tetragonal SnS2 in I41/amd, point defect Fe_Sn, 1 out of 8 by DD-r²SCANH -> computed E_LUMO − E_HOMO 1.593 eV, total spin moment per cell 2 μ_B, largest local magnetic moment (spin contribution) 2.327 μ_B
Sc4SeS3Te2 in Cm by r²SCAN+rVV10 -> mean nearest-neighbour (NN) distance of selenium for a coordination number of 3 2.801 Å, mean nearest-neighbour (NN) distance of sulfur for a coordination number of 3 2.584 Å
HfTi4C5 in I4/mmm, (110) surface, 8.7 Å film by r2SCAN -> mean NN distance 2.129 Å, slab thickness d between the centres of the outermost atoms 6.824 Å, smallest interatomic separation 2.077 Å
rhombohedral B2PSb in R3m, point defect Va_Sb^{0} (site 1 of 2), cell size N_atoms = 32 by r2SCAN -> mean outward displacement of first-shell atoms from the defect site 0.234 Å, largest displacement of a host atom 0.256 Å
trigonal Pd7Ag2 in P-31m, (11-20)-oriented surface, film 9.6 angstroms in thickness by PBEsol -> E_surf 1.74 J m⁻²
halite (NaCl), (001)-oriented surface, film 14.0 angstroms in thickness by PBEsol -> electron affinity χ 1.66 eV; vs lab value: NaCl (Fm-3m): electron affinity 0.8 eV (published photoelectric threshold minus luminescence-excitation gap)
monoclinic MgMoF5 in C2/c, point defect Va_F^{0} (site 1 of 3), cell size N_atoms = 28 by HSE06 (remark: not the ground state) -> largest local magnetic moment (spin contribution) 2.621 μ_B
orthorhombic Zn3SSeTe in Imm2 by rVV10 -> computed bandgap 0.89 eV
cubic ThS2 in Fm-3m by HSE06 -> cell volume per atom 24.6 Å3/atom; vs lab value: ThS2 (Pnma): volume 22.25 Å³/atom (diffraction)
Sn2S3Se, point defect Sb_Se in a sheet, 1 out of 6 by HSE06 (remark: doubtful) -> IP 6.54 eV
tetragonal Rb2AgBiCl6 in I4/m, (100)-oriented surface, film 7.3 angstroms in thickness by HISS -> IP 7.64 eV
rutile VO2 in P42/mnm, P substituting for V, 1 in 8 by PBEsol -> substitution energy 1.54 eV
orthorhombic RuPdO4 in Cmmm by PBEsol -> cell volume per atom 10.5 Å3/atom
Sc2ZrN2 in R-3m, In substituting for Sc, 1 in 14 by r²SCAN+SOC -> electronic density of states near the Fermi level (within about 0.4 eV) 0.495 states/eV per atom
tetragonal Fe4Pt4Ni in I4/mmm, (100)-oriented surface, film 4.0 angstroms in thickness by PBEsol -> electronic density of states near the Fermi level (within about 0.2 eV) 1.255 states/eV per atom, largest local magnetic moment (spin contribution) 2.987 μ_B
Au5Cu, film with its surfaces parallel to the (010) planes, ~8 Å thick ({11-20} of the parent hexagonal lattice) by HSE06 -> computed bandgap 0.00 eV
rhombohedral La3InO in R-3m, point defect Ge_In, 1 out of 7 by PET-OMAD-S (machine-learned potential) -> substitution energy -0.23 eV
monoclinic SiGe3C6 in Cm by r2SCAN -> reciprocal of the direction-averaged inverse hole effective mass 0.323 m_e, mixing enthalpy with respect to Cm Si2C3 and Cm Ge2C3 7.884 meV atom⁻¹
cubic Ti4Co7Ge6 in Im-3m, point defect Re_Ti, 1 out of 8 by HSEsol -> electronic density of states near the Fermi level (within about 0.4 eV) 0.438 states/eV per atom
CsPbInCl6 in P312, Al substituting for Pb, 1 in 6 by r2SCAN -> total spin moment per cell 1.001 μ_B, largest local magnetic moment (spin contribution) 0.144 μ_B
K2ZnF4 in I4/mmm by r²SCAN+D3(BJ) -> ΔEf -2.90 eV/atom
monoclinic Sc3IrGa3 in C2/m, point defect Sn_Ga (next to 1 Ga and 3 Ir), 1 out of 18 by r2SCAN -> substitution energy 0.42 eV
monoclinic V2O5 in C2/m by PET-MAD-S 1.6+D3(BJ) (machine-learned potential) -> cell volume per atom 12.5 Å3/atom; vs lab value: volume 12.42 Å³/atom (diffraction)
cubic Mg3Gd in Fm-3m by r2SCAN (remark: not the ground state) -> ΔEf -0.08 eV/atom
trigonal Ni2AgAl3 in P3m1, point defect Va_Al^{0} (site 2 of 3), 24-atom supercell, referenced to the pure elements by LDA (remark: doubtful: it includes the strain energy of another functional's geometry) -> defect formation energy 2.04 eV
orthorhombic Ni3B in Cmcm by SevenNet-l3i5 (machine-learned potential) -> K0 222 GPa
Rb3NaAu2Sb2 in Pm by HSE06 -> cell volume per atom 35.6 Å3/atom
BSe in P-3m1, sheet, 1 layer by HSE06+D3 -> IP 6.27 eV
ZrGe2Si3N8 in Imm2, neutral N vacancy (next to 1 Ge, 2 Si and 1 Zr), 28-atom cell, from the pure elements by SevenNet-l3i5 (machine-learned potential) -> defect formation energy 2.10 eV
triclinic Hf2TiPd4As4 in P1 by r2SCAN -> cell parameter a 3.858 Å, cell parameter along the b axis 6.493 Å, c-axis length 7.663 Å
V12MoWMn2 in I4/mmm by HSE06 -> cell volume per atom 12.9 Å3/atom
tetragonal TiTa8 in I4/mmm, (100)-oriented surface, film 14.7 angstroms in thickness by PBEsol -> E_surf 2.77 J m⁻²